Relaxed structures from a DFT study of H on Te's site in MoTe2 (P63/mmc)

They can include metastable forms and reference structures, such as a clean host or a free molecule. Learned potentials proposed many of the starting structures, and made any amorphous part.

A periodic cell (HMo18Te35, charge -1, atomic moments summing to 1.8 μB), relaxed in r2SCAN+rVV10:
54
Lattice="10.6266 0 0 5.3133 9.2029 0 0 0 14.1809" pbc="T T T"
Te 1.778 1.03 1.716
Te 5.315 1.034 1.724
Te 8.852 1.03 1.717
Te 3.543 4.101 1.726
Te 7.085 4.101 1.726
Te 10.628 4.111 1.72
Te 5.314 7.165 1.727
Te 8.858 7.173 1.726
Te 12.399 7.172 1.725
Mo 3.538 2.05 3.521
Mo 7.085 2.051 3.522
Mo 10.626 2.051 3.501
Mo 5.311 5.116 3.524
Mo 8.853 5.121 3.521
Mo 12.395 5.122 3.521
Mo 7.082 8.19 3.521
Mo 10.626 8.189 3.523
Mo 14.167 8.189 3.522
Te 1.762 1.038 5.314
Te 5.315 1.035 5.319
Te 8.869 1.038 5.314
Te 3.54 4.098 5.319
Te 7.089 4.097 5.32
Te 10.628 4.09 5.313
Te 5.315 7.166 5.317
Te 8.856 7.168 5.318
Te 12.401 7.168 5.319
Te 3.441 2.037 8.81
Te 7.188 2.038 8.815
Te 5.313 5.104 8.8
Te 8.895 5.079 8.799
Te 12.353 5.071 8.806
Te 7.037 8.227 8.783
Te 10.629 8.198 8.789
Te 14.216 8.229 8.791
H 10.628 1.442 9.757
Mo 1.667 1.025 10.628
Mo 5.315 1.045 10.57
Mo 8.969 1.027 10.632
Mo 3.526 4.096 10.577
Mo 7.112 4.101 10.579
Mo 5.319 7.157 10.591
Mo 8.841 7.181 10.574
Mo 12.421 7.175 10.571
Mo 10.619 4.129 10.687
Te 10.63 8.202 12.347
Te 3.516 2.039 12.364
Te 7.109 2.037 12.363
Te 5.314 5.097 12.37
Te 8.834 5.163 12.41
Te 12.416 5.151 12.406
Te 7.078 8.187 12.388
Te 14.177 8.185 12.388
Te 10.626 2.089 12.481

A periodic cell (HMo18Te35, charge -1, atomic moments summing to 1.8 μB), relaxed in r2SCAN+rVV10:
54
Lattice="10.6266 0 0 5.3133 9.2029 0 0 0 14.1809" pbc="T T T"
Te 1.784 1.016 1.738
Te 5.318 1.021 1.746
Te 8.849 1.016 1.739
Te 3.547 4.091 1.746
Te 7.086 4.09 1.747
Te 10.63 4.098 1.739
Te 5.317 7.154 1.747
Te 8.861 7.157 1.746
Te 12.401 7.157 1.744
Mo 3.54 2.039 3.539
Mo 7.083 2.04 3.541
Mo 10.626 2.038 3.516
Mo 5.312 5.105 3.545
Mo 8.853 5.107 3.54
Mo 12.397 5.109 3.539
Mo 7.083 8.175 3.539
Mo 10.627 8.173 3.542
Mo 14.167 8.174 3.54
Te 1.766 1.026 5.325
Te 5.317 1.023 5.336
Te 8.868 1.026 5.326
Te 3.541 4.088 5.338
Te 7.092 4.087 5.339
Te 10.631 4.079 5.326
Te 5.317 7.159 5.338
Te 8.857 7.156 5.336
Te 12.404 7.155 5.338
Te 3.459 2.034 8.819
Te 7.166 2.039 8.822
Te 8.897 5.045 8.809
Te 12.348 5.041 8.817
Te 5.31 5.108 8.799
Te 7.047 8.244 8.811
Te 10.634 8.184 8.771
Te 14.206 8.245 8.817
H 10.608 2.02 9.854
Mo 5.317 1.018 10.572
Mo 1.671 1.072 10.648
Mo 8.962 1.076 10.649
Mo 10.622 3.976 10.647
Mo 3.543 4.09 10.584
Mo 7.091 4.097 10.586
Mo 5.32 7.158 10.587
Mo 8.873 7.167 10.569
Mo 12.396 7.162 10.572
Te 3.526 2.03 12.366
Te 7.094 2.031 12.366
Te 5.311 5.108 12.378
Te 8.867 5.114 12.368
Te 12.379 5.103 12.367
Te 7.094 8.184 12.368
Te 10.632 8.182 12.363
Te 14.162 8.187 12.368
Te 10.624 2.04 12.554

A periodic cell (HMo18Te35, atomic moments summing to 0.9 μB), relaxed in r2SCAN+rVV10 with forces of up to 0.11 eV/Å left:
54
Lattice="10.6266 0 0 5.3133 9.2029 0 0 0 14.1809" pbc="T T T"
Te 1.784 1.016 1.739
Te 5.318 1.021 1.745
Te 8.849 1.015 1.739
Te 3.547 4.09 1.746
Te 7.084 4.09 1.746
Te 10.63 4.098 1.739
Te 5.316 7.154 1.747
Te 8.862 7.159 1.748
Te 12.401 7.157 1.744
Mo 3.54 2.038 3.539
Mo 7.083 2.039 3.539
Mo 10.625 2.037 3.516
Mo 5.311 5.106 3.543
Mo 8.853 5.106 3.538
Mo 12.395 5.107 3.538
Mo 7.082 8.174 3.538
Mo 10.627 8.174 3.542
Mo 14.167 8.173 3.538
Te 1.765 1.026 5.322
Te 5.318 1.024 5.333
Te 8.867 1.025 5.322
Te 3.542 4.088 5.334
Te 7.091 4.087 5.334
Te 10.63 4.079 5.321
Te 5.316 7.159 5.334
Te 8.858 7.156 5.332
Te 12.404 7.155 5.334
Te 3.443 2.014 8.836
Te 7.178 2.052 8.827
Te 12.323 5.042 8.833
Te 5.307 5.105 8.813
Te 8.882 5.057 8.791
Te 7.048 8.223 8.79
Te 10.632 8.185 8.761
Te 14.225 8.244 8.818
H 10.633 2.036 9.842
Mo 5.323 1.013 10.569
Mo 9.024 1.102 10.613
Mo 3.525 4.083 10.587
Mo 7.117 4.106 10.599
Mo 5.34 7.175 10.601
Mo 8.869 7.166 10.571
Mo 12.396 7.173 10.568
Mo 1.637 1.011 10.653
Mo 10.56 3.984 10.658
Te 3.515 2.016 12.358
Te 7.123 2.018 12.35
Te 5.304 5.102 12.38
Te 8.864 5.129 12.402
Te 12.365 5.105 12.364
Te 7.104 8.175 12.401
Te 10.637 8.187 12.367
Te 14.166 8.214 12.357
Te 10.632 2.045 12.566

A periodic cell (HMo18Te35, charge -1), relaxed in HSE06 with forces of up to 0.14 eV/Å left:
54
Lattice="10.6266 0 0 5.3133 9.2029 0 0 0 14.1809" pbc="T T T"
Te 1.78 1.03 1.745
Te 8.85 1.03 1.745
Te 10.628 4.11 1.743
Te 5.314 1.033 1.753
Te 3.544 4.1 1.754
Te 7.083 4.102 1.755
Te 5.314 7.167 1.753
Te 8.858 7.171 1.752
Te 12.4 7.171 1.751
Mo 3.538 2.051 3.526
Mo 7.083 2.052 3.526
Mo 10.624 2.053 3.503
Mo 5.309 5.119 3.529
Mo 8.853 5.12 3.523
Mo 12.395 5.121 3.523
Mo 7.082 8.188 3.524
Mo 10.626 8.187 3.526
Mo 14.167 8.189 3.524
Te 1.762 1.038 5.291
Te 5.315 1.034 5.298
Te 8.867 1.039 5.291
Te 3.539 4.099 5.3
Te 7.089 4.1 5.299
Te 10.628 4.092 5.289
Te 5.314 7.17 5.299
Te 8.856 7.168 5.297
Te 12.402 7.168 5.298
Te 3.459 2.039 8.827
Te 7.159 2.039 8.817
Te 5.314 5.093 8.799
Te 8.89 5.084 8.839
Te 12.361 5.08 8.831
Te 7.048 8.234 8.808
Te 10.633 8.19 8.8
Te 14.212 8.232 8.84
H 10.623 1.415 9.772
Mo 1.671 1.048 10.623
Mo 5.319 1.028 10.568
Mo 8.944 1.076 10.628
Mo 3.539 4.097 10.57
Mo 7.086 4.084 10.57
Mo 5.34 7.12 10.581
Mo 8.856 7.199 10.576
Mo 12.403 7.174 10.575
Mo 10.635 4.124 10.693
Te 3.524 2.039 12.332
Te 7.088 2.039 12.343
Te 5.316 5.089 12.35
Te 10.633 8.197 12.335
Te 14.191 8.19 12.339
Te 8.82 5.161 12.373
Te 12.431 5.152 12.386
Te 7.076 8.193 12.357
Te 10.623 2.087 12.467

A periodic cell (HMo18Te35, charge -1), relaxed in DD-RSH-CAM with forces of up to 0.13 eV/Å left:
54
Lattice="10.6266 0 0 5.3133 9.2029 0 0 0 14.1809" pbc="T T T"
Te 1.78 1.03 1.741
Te 5.315 1.034 1.749
Te 8.85 1.03 1.741
Te 10.628 4.111 1.74
Te 5.315 7.167 1.75
Te 8.858 7.172 1.749
Te 12.401 7.171 1.747
Te 3.545 4.101 1.75
Te 7.083 4.102 1.751
Mo 3.538 2.051 3.526
Mo 7.083 2.052 3.526
Mo 10.625 2.053 3.503
Mo 5.309 5.119 3.53
Mo 8.853 5.12 3.523
Mo 12.395 5.121 3.524
Mo 7.082 8.189 3.525
Mo 10.626 8.187 3.527
Mo 14.167 8.189 3.525
Te 1.762 1.039 5.295
Te 5.315 1.034 5.303
Te 8.868 1.04 5.295
Te 3.539 4.1 5.305
Te 7.089 4.1 5.304
Te 10.628 4.092 5.293
Te 5.314 7.171 5.303
Te 8.857 7.168 5.302
Te 12.402 7.168 5.303
Te 3.461 2.041 8.82
Te 7.161 2.041 8.812
Te 5.313 5.093 8.792
Te 8.887 5.084 8.83
Te 12.361 5.078 8.826
Te 7.048 8.235 8.805
Te 10.633 8.189 8.795
Te 14.213 8.232 8.835
H 10.618 1.403 9.764
Mo 5.32 1.03 10.567
Mo 1.669 1.056 10.623
Mo 8.949 1.076 10.63
Mo 3.541 4.096 10.568
Mo 7.086 4.086 10.568
Mo 5.338 7.116 10.581
Mo 8.857 7.197 10.575
Mo 12.403 7.173 10.573
Mo 10.63 4.122 10.693
Te 3.526 2.041 12.336
Te 7.088 2.04 12.347
Te 10.634 8.196 12.338
Te 14.191 8.187 12.343
Te 5.316 5.087 12.354
Te 8.817 5.162 12.38
Te 12.432 5.152 12.389
Te 7.076 8.193 12.358
Te 10.623 2.086 12.48
